Computed values

Formula  Space group  Method  Theoretical smallest direct gap [eV]  experimental value
4H-SrMnO3  -  r2SCAN meta-GGA  2.44  SrMnO3 (4H hexagonal perovskite, P63/mmc): band gap = 2.5 eV (film, UV-Vis transmission)
monoclinic Ba3P14 (barium phosphide)  C2  HSE06 hybrid DFT  2.13  -